Compound	Space group	observed	Method	Bulk modulus [GPa]
norsethite barium magnesium carbonate	R-3m	BaMg(CO3)2 (R-3c): bulk modulus = 66.2 GPa (single crystal, single-crystal X-ray diffraction in a diamond-anvil cell)	DFT (r2SCAN)	81
InAl3Sb4	I-42m	-	DFT (r2SCAN)	53
Ti3CN2	I4/mmm	-	DFT (r2SCAN)	286
CaHf2N3	P-3m1	-	DFT (r2SCAN)	209
HfNb4Si2Sb	C2/m	-	DFT (r2SCAN)	176
copper aluminum ditelluride	Pna21	-	DFT (r2SCAN)	56
Hf2TiO3N2	Cmc21	-	DFT (r2SCAN)	195
Cs7Ca2H11	C2/m	-	r2SCAN+rVV10	13
La15Cu16AlO48	Cm	-	r2SCAN+U	160
CuAlTeS	Cc	-	DFT (r2SCAN)	69
PaNiAs	P-6m2	-	DFT (r2SCAN)	153
Mg2WMo5S8	P1	-	r2SCAN+rVV10	99
Ti3Ni12Sb	Im-3m	-	DFT (r2SCAN)	206
YNiGe2	Cmcm	-	DFT (r2SCAN)	110
HgF2·H2O	P-1	-	r2SCAN+rVV10	47
La2Cu2Se3S	P21	-	DFT (r2SCAN)	65
Pt5Cd2AlSi7	P3m1	-	DFT (r2SCAN)	124
Pt2In3	P-3m1	-	r2SCAN+rVV10	135
Sc6HfZr2	Amm2	-	DFT (PBEsol)	71
Zr2GeO6	C2/c	-	DFT (PBEsol)	203
FeTaSb7(BF4)7F36	Pm	-	r2SCAN+rVV10	17
Cu3Si4O10(OH)2	P-1	-	r2SCAN+U+rVV10	57
Li31Zr16N31	P3m1	-	DFT (r2SCAN)	138
NiAl3Si2O10	Pnn2	-	DFT (r2SCAN)	150